DFT results

stannite copper cobalt tin sulphide
functional: r²SCAN
volume: 19 Å3/atom
experiment: volume 19.63 Å³/atom (diffraction)

cubic lithium iodide
functional: HSE06+D3
bulk modulus B: 26 GPa
experiment: bulk modulus 17.26 GPa (NaCl structure, ultrasonic)

gallium bromide (GaBr3) [P21/c, No. 14]
functional: PBE
a: 9.569 angstrom
length of lattice vector b: 6.478 angstrom
unit-cell edge length c: 12.021 angstrom
crystallographic angle β: 108.66 deg

SrCrO4 [P21/c]
functional: r2SCAN0
computed electronic band gap: 5.5 eV
experiment: optical gap 2.45 eV (taken as an indirect gap, at an unstated temperature, by optical absorption, on a single crystal)

B2 NiGa [Pm-3m, No. 221]
functional: PBEsol
E_form: -0.4 eV atom⁻¹
experiment: formation enthalpy -89.7 kJ/mol (give or take 0.02, by high-temperature direct synthesis calorimetry)

rocksalt lead monotelluride
functional: r²SCAN
a: 6.538 angstrom
experiment: a = 6.454 Å (300 K)

Ag2In2GeSe6 [Cc]
functional: PBEsol
volume: 26 Å3/atom
experiment: volume 25.76 Å³/atom (diffraction)

zincblende aluminium antimonide
functional: PBE
modulus of elasticity in shear (isotropic): 29.1 GPa
Young's modulus (isotropic average): 73.0 GPa
effective isotropic Poisson ratio: 0.254
elastic constant C11: 76.7 GPa
elastic constant C12: 35.6 GPa
elastic constant C13: 35.6 GPa
experiment: shear modulus 32.5 GPa (isotropic average), Young's modulus 79.4 GPa (zincblende, isotropic polycrystal average), Poisson's ratio 0.33 (zincblende), C11 89.39 GPa (sphalerite, 300 K, ultrasonic wave propagation), C12 43.41 GPa (single crystal, 298 K)

Tl2Hg3S4 [C2/c, No. 15]
functional: HSE06
computed electronic band gap: 2.6 eV
experiment: optical gap 2.05 eV (at an unstated temperature)

C11b moly disilicide
functional: OFR2
E_form: -0.5 eV atom⁻¹
experiment: formation enthalpy -130 kJ/mol

L21 Ni2TiGa
functional: revPBE+D3
volume: 12 Å3/atom
experiment: volume 12.71 Å³/atom (diffraction)

BaNd2Ti3O10 [P21/m, No. 11]
functional: BLYP
remark: of the electrons alone, at long wavelengths
refractive index: 2.29
Δn: 0.129